Simulation summary

Crystal	Symmetry	Case	experiment	Method	Remark	Result
In3GaAl2Sb6	C222	-	-	MS0	doubtful: it includes the strain energy of another functional's geometry	ΔHf -0.16 eV atom⁻¹
Co6Sn5Al	Cmmm	-	-	PBEsol	-	total magnetic moment per atom 0.33 μB/atom
W3PtS6Se2	C2/m	-	-	rev-vdW-DF2	-	ΔHf -0.52 eV atom⁻¹
Zr3TiSb2As2	P-3m1	P3m1-type order, 5% pairs of dissimilar atoms	-	HSE06	doubtful: a label or description may not fit the structure that was computed	theoretical energy band gap 0.00 eV
Ti4CN3	Cmmm	-	-	PBEsol	-	mean density of states in a window of roughly ±0.2 eV centred on EF 0.359 states/eV per atom
Y2CoNi4Si3	P-4m2	-	-	PET-OMat-S (machine-learned potential)	-	elastic stiffness constant C44 69.42 GPa; Voigt-Reuss-Hill Poisson ratio ν_VRH 0.331; isotropic aggregate VP 5.723 km s⁻¹; speed of sound (shear waves, polycrystal) 2.874 km s⁻¹; Debye temperature from elastic constants 391.1 K
Au3InBi	P3m1	+3% biaxial strain in the (0001) plane	-	HSEsol	-	theoretical energy band gap 0.00 eV
CrPt6Au	P4/mmm	spins ferromagnetic	-	r2SCAN	-	mean density of states in a window of roughly ±0.4 eV centred on EF 1.067 states/eV per atom; spin polarisation near the Fermi level 26.94 %; maximum local spin moment 2.993 μB
Ta2MnOs	P4/mmm	-	-	SOGGA	-	cell volume per atom 14.7 A^3/atom
Cr3Pt7	C2/m	-	Cr0.3Pt0.7 (phase not stated): saturation moment per atom 0.52 μB (20 K, ordered alloy)	r2SCAN	-	total magnetic moment per atom 0.90 μB/atom
WSi4C5	P3m1	-	-	PBEsol+SOC	-	mean density of states in a window of roughly ±0.2 eV centred on EF 0.160 states/eV per atom
Ag5Sn	Amm2	-	-	rMS-RPBEl	doubtful: it includes the strain energy of another functional's geometry	ΔHf 0.00 eV atom⁻¹
ordered ScP0.5Sb0.5	P63/mmc	-	-	r2SCAN	-	theoretical energy band gap 0.00 eV
cubic SrTiO3	Pm-3m	sheared by +1.5% between the [001] and [110] axes	SrTiO3 (Pm-3m): electron mass 1.5 mₑ (a cyclotron mass, at a low temperature, by quantum oscillations, on electron-doped single crystals)	LAK	-	effective mass of electrons 0.65 m_e
HgCl2	Pnma	+4.5% biaxial (100) strain at constant perpendicular cell length	-	rev-vdW-DF2	-	strain energy 8.251 meV/atom
monoclinic W18O49	-	under biaxial strain of +0.75% in the (001) plane	-	r2SCAN	doubtful	strain energy 2.291 meV/atom
Mg2N	R-3m	-	-	rVV10	-	cell volume per atom 15.6 A^3/atom
Mo2GaC	R-3m	-	-	r2SCAN	-	mean density of states in a window of roughly ±0.2 eV centred on EF 0.947 states/eV per atom; mean magnitude of the group velocity on the Fermi surface 3.769 10⁵ m/s
Ti3Sn2N5	C2/m	under biaxial strain of -3% in the (010) plane	-	PBEsol	-	mean density of states in a window of roughly ±0.2 eV centred on EF 0.462 states/eV per atom; strain energy 20.20 meV/atom; half-trace of the in-plane stress tensor (compression negative) -9.110 GPa
VCrB2	Amm2	-	-	TM	-	cell volume per atom 8.5 A^3/atom
MgMoN2	P3m1	P3m1-type order, 25% pairs of dissimilar atoms	-	LDA	doubtful: it includes the strain energy of another functional's geometry	ΔHf -1.09 eV atom⁻¹
Sc6UO12	R-3	-	-	PBEsol+U	without LO-TO splitting	top zone-centre optical mode 755 cm-1
C8H16N2O8S2	P-1	pressure: 4 GPa	-	r2SCAN+D3(BJ)	-	theoretical minimum direct energy gap 3.397 eV
Ba2GeF8	C2/m	-	-	WC	doubtful: it includes the strain energy of another functional's geometry	ΔHf -3.44 eV atom⁻¹